Calculated properties

formula & symmetry & case & theory & remark & result & measured \\
\hline
orthorhombic Ce$_2$Cu$_2$O$_2$TeS & Imma, #74 & - & SevenNet-0 (machine-learned potential) & - & highest Γ-point phonon frequency of the simulation cell 399.6 cm⁻¹; enthalpy of mixing ΔH$_{mix}$ from the P4/nmm end members CeCuOTe and CeCuOS 18.78 meV/atom & - \\
SrCaSnO4 & Cmcm & - & GGA-PBEsol & doubtful & harmonic average of the effective mass of holes over crystal directions 1.274 m₀ & - \\
Sc$_2$ZrGa$_2$ & - & (101)-oriented film, about 12 Å thick (on the ordered crystal's own axes) & HSE & - & computed band gap 0.00 eV & - \\
orthorhombic LuNiAl$_2$ & Cmcm, #63 & (001)-oriented surface, 10.2 Å film & r2SCAN+rVV10 & - & average DOS within approximately ±0.2 eV of the Fermi level 0.528 states/eV per atom & - \\
trigonal CaAg$_2$S$_2$ & P$\bar{3}$m1, #164 & (11$\bar{2}$0)-oriented surface, 4.1 Å film & r²SCAN & - & E$_{vac}$ − E$_{CBM}$ 3.29 eV & - \\
BiInS3 & Pnma & As substituting for Bi, 1 in 8 & evGW0@r2SCAN & - & computed largest gap near E$_F$ 2.327 eV; computed HOMO-LUMO energy gap ΔE$_{HL}$ 2.327 eV & BiInS3 (Pnma): band gap 1.3 eV (film, 500 nm, optical absorption) \\
α-WB & I41/amd & (100) surface, 6.2 Å film & GGA-PBEsol & - & average DOS within approximately ±0.2 eV of the Fermi level 0.547 states/eV per atom & - \\
hexagonal CrNiP & P$\bar{6}$2m, #189 & As-for-P substitution (9-fold site), 1 in 9 & PET-OMat-S (machine-learned potential) & - & substitution energy E$_{sub}$ 1.26 eV & - \\
Ta$_3$Ag$_2$ & - & (110)-oriented film, about 7 Å thick, with Cu for the outermost Ag & r²SCAN & - & E$_{vac}$ − E$_F$ 4.54 eV & - \\
tetragonal NiCu$_8$ & I4/mmm, #139 & - & GGA-PBEsol & - & average DOS within approximately ±0.4 eV of the Fermi level 0.377 states/eV per atom & - \\
monoclinic PtIn$_5$ & P2$_1$/m, #11 & - & r2SCAN+SOC & - & average DOS within approximately ±0.4 eV of the Fermi level 0.379 states/eV per atom & - \\
cubic CsRb$_3$Pb$_4$Br$_{12}$ & Im$\bar{3}$m, #229 & - & HSE & - & ΔH$_f$ -1.41 eV per atom & - \\
rhombohedral Cu$_2$Ni$_3$Ge$_2$ & R$\bar{3}$m, #166 & neutral H at an interstitial site, 28-atom cell, from the pure elements & AM05 & doubtful: it includes the strain energy of another functional's geometry & defect formation enthalpy ΔH$_f$ 0.34 eV & - \\
MnPdTe & R3m & V substituting for Mn, 1 in 8 & rMS-RPBEl & - & average DOS within approximately ±0.4 eV of the Fermi level 0.225 states/eV per atom; spin polarization near the Fermi level -39.10 %; net μ$_{spin}$ per cell 1.988 μB; largest on-site spin moment 4.279 μB & - \\
GdPt$_2$In & - & (10$\bar{1}$0)-oriented film, about 8 Å thick & HSE & - & E$_{vac}$ − E$_F$ 3.81 eV & - \\
monoclinic Sc$_8$As$_3$Se$_4$ & C2/m, #12 & Ga-for-As substitution (site 2 of 2), 1 in 6 & GGA-PBEsol & - & substitution energy E$_{sub}$ 1.96 eV & - \\
trigonal ZnHfN$_2$ & P3m1, #156 & (11$\bar{2}$0)-oriented surface, 9.7 Å film & HSE & - & specific surface energy 1.62 J/m² & - \\
MnP-type WP & Pnma, #62 & (010)-oriented surface, 6.5 Å film & r2SCAN+SOC & - & computed band gap 0.00 eV & bulk WP (Pnma): band gap 0 eV (a metal, no gap) \\
monoclinic InMnF$_3$ & C2/m, #12 & - & r2SCAN+rVV10 & not the ground state & magnetization M 1.00 Bohr magnetons per atom & - \\
monoclinic Y$_3$Sc$_2$ & C2/c, #15 & (001)-oriented surface, 8.3 Å film & LDA & doubtful: it includes the strain energy of another functional's geometry & specific surface energy 1.37 J/m² & - \\
monoclinic HfCl$_2$Br$_2$ & P2/c, #13 & La-for-Hf substitution, 1 in 6 & r2SCAN+D3(BJ) & - & substitution energy E$_{sub}$ 0.30 eV & - \\
trigonal In$_3$AlAs$_4$ & P3m1, #156 & - & HSE & - & a-axis lattice constant 4.233 Å; c 13.93 Å; calculated density 5.154 g/cm3; average nearest-neighbor distance 2.570 Å; closest atom–atom distance 2.466 Å & - \\
tetragonal Sc$_2$Ag$_3$ & I4/mmm, #139 & (110)-oriented surface, 9.8 Å film & OFR2 & doubtful: it includes the strain energy of another functional's geometry & specific surface energy 1.23 J/m² & - \\
cubic TiPdZnAl & F$\bar{4}$3m, #216 & (110)-oriented surface, 10.9 Å film & r²SCAN & - & average DOS within approximately ±0.2 eV of the Fermi level 0.356 states/eV per atom & - \\